Computed values

When trigonal titanium orthosilicate [P-3m1] (at a pressure of 2 GPa) is calculated with PBE, the volume is 20.2 Å³ per atom. We ran LDA on monoclinic CrMnV2O8 [C2/m] (+0.5% isotropic strain within the (001) plane) and found that its volume is 11.1 Å³ per atom. We ran PET-OMat-S (machine-learned potential) on rhombohedral BaFe2TiO6 [R3] (-1% axial strain in the [0001] direction) and found that its volume is 12.3 Å³ per atom. When monoclinic SnGe4SSe4 [C2/m] is calculated with PET-OMAD-S (machine-learned potential), the volume is 21.9 Å³ per atom. We ran PBEsol on tetragonal Na4H3F [P4/mmm] and found that its volume is 13.3 Å³ per atom. We ran PBE on trigonal Mg3S2Se [P3m1] (at a pressure of 4 GPa) and found that its volume is 22.7 Å³ per atom. We ran PBEsol on calcite-type gallium borate (-2.4% isotropic strain within the (0001) plane) and found that its volume is 8.4 Å³ per atom. As measured, unstrained GaBO3 (R-3c) has a volume of 8.53 Å³/atom (100 K, diffraction). When PdSe2 [P63/mmc] is calculated with LDA, the volume is 19.3 Å³ per atom. As measured, PdSe2 (Pbca) has a volume of 21.20 Å³/atom (diffraction). We ran PET-MAD-S 1.6 (machine-learned potential) on Nb2CSn MAX phase and found that its volume is 16.0 Å³ per atom. When rhombohedral Sn4SeTe3 [R-3m] is calculated with PBEsol, the volume is 30.4 Å³ per atom. We ran MACE-MPA-0 (machine-learned potential) on Cu2InAlSe4 [P-3m1] and found that its volume is 24.8 Å³ per atom. When monoclinic TaW3S2Se6 [Pm] is calculated with GFN1-xTB (tight binding), the volume is 18.0 Å³ per atom.